Calculated properties

Calculations on W2Mo2SeSTe6 (space group Cm) with SCAN yield a directionally averaged hole effective mass (harmonic mean) of 0.576 m_e.
With r2SCAN+rVV10, we obtain for carbon (C) (space group R-3m) a volume of 8.9 Å³ per atom. As measured, C (Fd-3m) has a volume of 5.67 Å³/atom (diffraction).
Calculations on NaLiAl2O4 (space group C2221) with PBE yield a computed band-gap energy of 4.05 eV.
With rev-vdW-DF2, we obtain for a sheet of GeBi2S2Te2 (space group R3m) (1 layer) (remark: doubtful) an ionisation energy of 5.84 eV.
Calculations on a (010)-oriented GeSiN2O surface (space group Cm) (9.0 Å film) with PBEsol yield an ionisation energy of 6.61 eV.
With SevenNet-l3i5 (machine-learned potential), we obtain for Ti4Ni4Si3Ge (space group Pm) a compression modulus of 165 GPa.
Calculations on a (100)-oriented TiWO5 surface (space group Pmn21) (5.7 Å film) with PBE yield an average nearest-neighbor distance of 1.782 angstrom, a height difference between the highest and lowest nuclei in the film of 5.826 angstrom and a shortest interatomic distance of 1.696 angstrom.
Calculations on N-site S (S_N) (next to 3 Zr) in Zr3Si3N8 (space group R3) (12.5% S) with PBEsol yield a unit-cell parameter a of 9.287 angstrom, a lattice constant c of 6.717 angstrom, an average distance from the impurity site to the 3 nearest atoms of 2.388 angstrom and a ΔV/V (per-atom volumes) of 2.462 %.
With rSCAN, we obtain for a neutral Rh antisite on the Cu site (Rh_Cu) in RhCuAl2 (space group P4/mmm) (32-atom cell) a density of electronic states g(E) within roughly 0.4 eV on either side of the Fermi level of 0.323 states/eV per atom.
With PBE, we obtain for a neutral vacancy on the N sublattice (V_N) (site 6 of 8) in Ge3Si3N8 (space group Pm) (28-atom cell, from the pure elements) (remark: doubtful) a formation energy of 3.16 eV.
With CHGNet 0.3.0+D3(BJ) (machine-learned potential), we obtain for a free-standing 2D crystal of tetradymite-type Sb2SeTe2 (1 layer) a cleavage energy Ecl of 0.39 J/m2.
Calculations on a (11-20)-oriented LiInAsCl surface (space group R3m) (4.2 Å film) with HSE06@PBE yield an electron affinity χ of 2.95 eV.
With PBE0, we obtain for Bi substituting for Ge in beta-Ge3N4 (space group P63/m) (1 in 12) (remark: doubtful: a missing or small moment may come from starting with too little spin, or none) a computed largest spacing between adjacent energy levels near the Fermi level of 1.619 eV, a net spin magnetization integrated over the cell of 0.000 Bohr magnetons and a highest spin magnetic moment among all atomic sites of 0.000 Bohr magnetons.
Calculations on a (110)-oriented Mn2NiZn surface (space group P4/mmm) (6.2 Å film) with PBE yield an average nearest-neighbor distance of 2.509 angstrom, a height difference between the highest and lowest nuclei in the film of 4.251 angstrom and a shortest interatomic distance of 2.407 angstrom.
With PBEsol+D3(BJ), we obtain for a sheet of Al2SSe (remark: doubtful) an ionisation energy of 6.27 eV.
Calculations on a (010)-oriented VCoCu surface (space group Imm2) (10.5 Å film) with PBE (remark: doubtful: it includes the strain energy of another functional's geometry) yield a γ_surf of 2.99 J/m2.
Calculations on a neutral Ti-on-Hf antisite (next to 4 C and 2 N) in Hf2Ti4C3N3 (space group P1) (24-atom cell, from the pure elements) with r²SCAN yield a formation energy of 0.01 eV.
Calculations on a neutral vacancy on the Pd sublattice (V_Pd) in ThCr2Si2-type BaPd2As2 (25-atom cell, from the pure elements) with r²SCAN yield a formation energy of 0.80 eV.
Calculations on HfSnSi2O8 (space group Imm2) with PBE yield a directionally averaged hole effective mass (harmonic mean) of 1.705 m_e.
Calculations on a free-standing 2D crystal of zirconium pentatelluride (ZrTe5) (space group Cmcm) (2 layers) with PBEsol (remark: doubtful: the k-points may have missed a band edge, or a crossing of bands) yield an ionisation energy of 4.52 eV.
With PBE, we obtain for Na-site Cd (Cd_Na) (site 2 of 3) in NaAgCl2 (space group P3m1) (11.1% Cd) (remark: doubtful: the moment doesn't fit the electron count, so bands are partly filled on this k-mesh) a computed largest spacing between adjacent energy levels near the Fermi level of 1.293 eV and a computed E_LUMO − E_HOMO of 0.000 eV.
With HSE06@PBE, we obtain for a free-standing 2D crystal of BiSbTe3 (space group R3m) (2 layers) a computed Eg (direct) of 0.728 eV.
With PET-OMat-S (machine-learned potential), we obtain for a neutral vacancy on the P sublattice (V_P) in antifluorite dirhodium phosphide (24-atom cell, Rh-rich) a formation energy of 2.66 eV.
Calculations on CsSrBrCl2 (space group P4mm) with rev-vdW-DF2 (remark: doubtful: the cell and its end members may not have kept one structure) yield a formation energy referenced to the Cm phases of CsSrCl3 and CsSrBr3 of 0.663 meV/atom.
Calculations on InGa3Sb3As (space group Amm2) with r2SCAN+rVV10 yield a volume of 28.5 Å³ per atom.
With LDA, we obtain for a (10-11)-oriented PdCo2Si6 surface (space group P-3m1) (9.3 Å film) a density of electronic states g(E) within roughly 0.2 eV on either side of the Fermi level of 0.409 states/eV per atom.
Calculations on MnCoPtNi (space group Pmm2) with PBE yield a total magnetic moment per atom of 1.54 μB/atom.
With LDA, we obtain for the (110) surface of rock-salt ZrN (space group Fm-3m) (8.0 Å film) a work function of 3.29 eV. As measured, ZrN (Fm-3m) has a work function of 3.9 eV.
Calculations on the (110) surface of thortveitite-type In2Ge2O7 (space group C2/m) (16.0 Å film) with PBE yield an ionisation energy of 7.37 eV.
Calculations on the (11-20) face of zinc silicon nitride (ZnSiN2) (space group R3m) (6.1 Å film) with PBEsol yield an electron affinity χ of 4.25 eV.
Calculations on Ga3P2As (space group P3m1) with PET-OMat-S+D3(BJ) (machine-learned potential) yield a volume of 21.1 Å³ per atom.
Calculations on Se-site Te (Te_Se) in HfSSe (space group P-6m2) (1 in 8) with r2SCAN+D3(BJ) yield a unit-cell parameter a of 3.593 angstrom, a lattice constant c of 12.82 angstrom, an average distance from the impurity site to the 3 nearest atoms of 2.868 angstrom and a ΔV/V (per-atom volumes) of 1.479 %.